MgAu in R$\bar{3}$m / DFT (PBE) / density of states N(E) averaged over approximately E$_F$ ± 0.4 eV: 0.278 states/eV per atom
Fe3N in P6322 / DFT (PBE) / density of states N(E) averaged over approximately E$_F$ ± 0.4 eV: 0.862 states/eV per atom / spin polarisation near the Fermi level: -43.56 % / max. atomic spin moment m$_s$: 2.081 μB [experiment: ordered moment 2 μB (powder, for Fe, SQUID magnetometry)]
Ti$_2$ZrHfN$_4$ in C2/m, point defect $\mathrm{Vac_{Zr}}^{0}$, 32-atom cell / DFT (PBEsol) / density of states N(E) averaged over approximately E$_F$ ± 0.4 eV: 0.322 states/eV per atom
In2PSb in R-3m, Sn substituting for Sb, 25% Sn / DFT (PBE) / density of states N(E) averaged over approximately E$_F$ ± 0.4 eV: 0.430 states/eV per atom
Zr$_2$BC in R$\bar{3}$m, point defect $\mathrm{Ta_{Zr}}$, 1 in 14 / PW91 / density of states N(E) averaged over approximately E$_F$ ± 0.4 eV: 0.369 states/eV per atom
Mo4Cr4CN7 in P3m1, Cu substituting for Cr (site 3 of 4), 25% Cu / DFT (PBE) (remark: doubtful) / density of states N(E) averaged over approximately E$_F$ ± 0.4 eV: 0.548 states/eV per atom
Hf3Nb2C5 in C2/m, B substituting for C (site 3 of 3), 1 in 15 / DFT (r2SCAN) / density of states N(E) averaged over approximately E$_F$ ± 0.4 eV: 0.258 states/eV per atom
Fe$_3$Mo in P6$_3$/mmc / DFT (r2SCAN) (remark: doubtful) / density of states N(E) averaged over approximately E$_F$ ± 0.4 eV: 1.073 states/eV per atom / spin polarisation near the Fermi level: -56.08 % / max. atomic spin moment m$_s$: 1.656 μB
ordered TiGe$_{0.75}$Si$_{1.25}$ in C2, point defect $\mathrm{Sb_{Si}}$ (next to 3 Ge, 2 Si and 5 Ti), 20% Sb / AM05 / density of states N(E) averaged over approximately E$_F$ ± 0.4 eV: 0.341 states/eV per atom
Ta2WMoSe8 in Pmm2, neutral Se vacancy (next to 2 Mo and 1 Ta), 24-atom cell / PBE+D3(BJ) (remark: doubtful) / density of states N(E) averaged over approximately E$_F$ ± 0.4 eV: 0.449 states/eV per atom
ScRh3B in Pm-3m / DFT (PBEsol) / density of states N(E) averaged over approximately E$_F$ ± 0.4 eV: 0.538 states/eV per atom
Na3In in I4/mmm, neutral N interstitial, 32-atom cell / DFT-LDA / density of states N(E) averaged over approximately E$_F$ ± 0.4 eV: 0.474 states/eV per atom
WNbS$_2$Se$_2$ in Pm / rev-vdW-DF2 / density of states N(E) averaged over approximately E$_F$ ± 0.4 eV: 0.489 states/eV per atom
SnFe$_3$ in P6$_3$/mmc / DFT (PBEsol) / density of states N(E) averaged over approximately E$_F$ ± 0.4 eV: 0.760 states/eV per atom / spin polarisation near the Fermi level: -22.24 % / max. atomic spin moment m$_s$: 2.209 μB [experiment: ordered moment 2.27 μB (single crystal, for Fe, 2 K, SQUID saturation magnetisation per Fe)]
MgZn2As2P4 in P-42m / DFT (r2SCAN) / density of states N(E) averaged over approximately E$_F$ ± 0.4 eV: 0.234 states/eV per atom
Rh in Fm-3m / MS2 / density of states N(E) averaged over approximately E$_F$ ± 0.4 eV: 1.254 states/eV per atom
CuAl$_2$ in Cmcm, point defect $\mathrm{Vac_{Cu}}^{0}$, 36-atom cell / DFT (PBEsol) / density of states N(E) averaged over approximately E$_F$ ± 0.4 eV: 0.340 states/eV per atom
Hf2Ti3N5 in I4/mmm / DFT (r2SCAN) / density of states N(E) averaged over approximately E$_F$ ± 0.4 eV: 0.384 states/eV per atom
L10 NiZn in P4/mmm, neutral Zn-on-Ni antisite, 32-atom cell / DFT (PBE) / density of states N(E) averaged over approximately E$_F$ ± 0.4 eV: 0.403 states/eV per atom
SnTaBa$_2$O$_6$ in Fm$\bar{3}$m / DFT (PBEsol) / density of states N(E) averaged over approximately E$_F$ ± 0.4 eV: 0.173 states/eV per atom / arithmetic mean of the Voigt and Reuss shear moduli: 67.55 GPa / polycrystalline Young's modulus (Hill): 174.7 GPa / max. Γ phonon freq. (computed cell): 756.5 cm⁻¹ / ν$_H$: 0.293 / polycrystalline longitudinal sound velocity: 5.562 km s⁻¹
Ti3Nb2N5 in C2/m, S substituting for N (site 3 of 3), 1 in 15 / DFT (PBEsol) / density of states N(E) averaged over approximately E$_F$ ± 0.4 eV: 0.440 states/eV per atom
Ti$_2$CN in R$\bar{3}$m, point defect $\mathrm{Zr_{Ti}}$, 25% Zr / DFT (PBE) / density of states N(E) averaged over approximately E$_F$ ± 0.4 eV: 0.310 states/eV per atom
TiGeSi in F222, As substituting for Si, 1 in 12 / DFT (PBEsol) / density of states N(E) averaged over approximately E$_F$ ± 0.4 eV: 0.355 states/eV per atom
AuAg in P4/mmm / DFT (PBEsol) / density of states N(E) averaged over approximately E$_F$ ± 0.4 eV: 0.262 states/eV per atom / arithmetic mean of the Voigt and Reuss shear moduli: 35.03 GPa / polycrystalline Young's modulus (Hill): 97.37 GPa / ΔE$_{mix}$ vs. Fm$\bar{3}$m Ag and Fm$\bar{3}$m Au: -62.97 meV per atom
face-centered cubic Pt / SCAN (remark: doubtful) / density of states N(E) averaged over approximately E$_F$ ± 0.4 eV: 1.381 states/eV per atom
Fe$_3$Mn$_5$ in I4/mmm / DFT (PBEsol) (remark: doubtful) / density of states N(E) averaged over approximately E$_F$ ± 0.4 eV: 1.510 states/eV per atom
Mo$_4$NbTaP$_6$ in Cm, point defect $\mathrm{Sb_{P}}$ (site 2 of 3), 1 in 12 / DFT (PBEsol) / density of states N(E) averaged over approximately E$_F$ ± 0.4 eV: 0.432 states/eV per atom
NbTaC in P2/m / DFT (PBE) (remark: doubtful: the average over energy may be far from the value at the Fermi level itself, and can even change the other way) / density of states N(E) averaged over approximately E$_F$ ± 0.4 eV: 0.385 states/eV per atom
Sn$_5$Ge in P1, point defect $\mathrm{Sb_{Sn}}$ (site 8 of 10), 1 in 20 / DFT (r2SCAN) / density of states N(E) averaged over approximately E$_F$ ± 0.4 eV: 0.134 states/eV per atom
W$_3$TaSi$_8$ in Cmmm / DFT-LDA / density of states N(E) averaged over approximately E$_F$ ± 0.4 eV: 0.230 states/eV per atom
PtBaSb in P$\bar{6}$m2 / DFT (PBEsol) (remark: doubtful) / density of states N(E) averaged over approximately E$_F$ ± 0.4 eV: 0.555 states/eV per atom
Nb$_3$Ta$_3$C$_2$N$_4$ in Cm, point defect $\mathrm{Vac_{N}}^{0}$ (site 3 of 4), 36-atom cell / DFT (PBEsol) / density of states N(E) averaged over approximately E$_F$ ± 0.4 eV: 0.363 states/eV per atom